First-principles data

Within vdW-DF-C09, F-site O (OF) (site 1 of 2) in In2TiF6 (space group #12) (1 out of 18) is found to have a cell spin magnetic moment of 0.999 Bohr magnetons and a maximum atom-resolved spin moment of 0.339 Bohr magnetons.

Within HSE, neutral antisite Co on the Ru sublattice (CoRu) (site 2 of 3) in Sc6Ru5Co (space group #71) (24-atom host supercell) is found to have a DOS near E_F (about ±0.4 eV) of 0.476 states/eV per atom.

the (10-10) Y2Pt3Cu surface (space group #194) (thickness t = 14.1 Å) was studied in r2SCAN+SOC, where its computed band gap equals 0.00 eV.

Hf5Zn (space group Cmmm) was studied in HSE, where its DOS near E_F (about ±0.2 eV) equals 0.684 states/eV per atom.

In-site Al (AlIn) in TiAuIn2 (space group #123) (1 out of 16) was studied in HSE, where its DOS near E_F (about ±0.4 eV) equals 0.448 states/eV per atom.

A neutral Pt monovacancy (VPt) in Ti3Pt2NiSi3 (space group #44) (36-atom host supercell) was studied in LC-ωPBE, where its computed largest gap near E_F equals 4.548 eV and its computed HOMO-LUMO gap equals 4.548 eV.

Within GGA-PBEsol, the (10-10) rhombohedral barium bismuthate surface (thickness t = 3.6 Å) is found to have an E_vac − E_VBM of 5.05 eV.

Within PET-OMat-S (machine-learned potential), the (101) surface of θ-Al2Cu (space group I4/mcm) (3.8 Å film) is found to have a surface energy of 1.09 J m-2.

MgYCu (space group #12) was studied in r²SCAN, where its unit-cell edge length a equals 10.37 angstrom, its unit cell dimension b equals 3.943 angstrom and its unit cell dimension c equals 7.561 angstrom.

B-site Se (SeB) in AlB2-type titanium diboride (space group #191) (1 out of 16) was studied in MS-B86bl, where its ΔE_sub equals 6.62 eV.

the (101) SrRu2Ge2 surface (space group #139) (thickness t = 4.0 Å) was studied in MACE-MPA-0 (machine-learned potential), where its surface energy equals 1.39 J m-2.

AuCu2Zn (space group I-4m2) was studied in HSE (remark: doubtful: it includes the strain energy of another functional's geometry), where its formation energy per atom equals -0.15 eV/atom.

layered perovskite distrontium ruthenate (space group #139) was studied in optB88-vdW, where its DOS near E_F (about ±0.4 eV) equals 0.472 states/eV per atom.

NbCuSe2 (space group #186) was studied in HSE (remark: doubtful: it includes the strain energy of another functional's geometry), where its formation energy per atom equals -0.76 eV/atom.

the (010) PdNiTe surface (space group #62) (thickness t = 3.7 Å) was studied in GGA-PBEsol, where its surface energy equals 0.83 J m-2.

In experiments on MgAl2S4 (Pnma), the volume is 19.10 Å³/atom (diffraction). Within TM, magnesium thioaluminate (MgAl2S4) (space group #121) is found to have an atomic volume of 21.3 Å^3/atom.

A neutral Rb interstitial in CsRbHgF6 (space group P3m1) (27-atom cell, from the pure elements) was studied in r²SCAN, where its formation enthalpy equals -3.59 eV.

A neutral La monovacancy (VLa) (14-fold site) in La3Pd (space group #63) (Pd-rich limit, 24-atom supercell) was studied in r²SCAN, where its formation enthalpy equals 1.13 eV.

Within r²SCAN, a neutral Sr interstitial in Cs2SrCdCl6 (space group Fm-3m) (30-atom cell) is found to have a cell spin magnetic moment of 0.000 Bohr magnetons and a maximum atom-resolved spin moment of 0.379 Bohr magnetons.

Within HSE, the (010) La2NiAgZn surface (space group #11) (thickness t = 6.7 Å) is found to have a DOS near E_F (about ±0.2 eV) of 0.611 states/eV per atom.

A neutral O monovacancy (VO) (site 2 of 4) in W2ReO9 (space group #65) (supercell size: 24 atoms, reference: pure elements) was studied in r²SCAN, where its formation enthalpy equals 4.44 eV.

Cu2AlS3 (space group #9) was studied in GGA-PBEsol, where its DOS near E_F (about ±0.4 eV) equals 0.488 states/eV per atom.

AuCuAlInTe4 (space group C2) was studied in PET-OMat-S (machine-learned potential), where its atomic volume equals 31.1 Å^3/atom.

In3GaTe3Se (space group #6) was studied in r2SCAN+D3(BJ), where its atomic volume equals 33.1 Å^3/atom.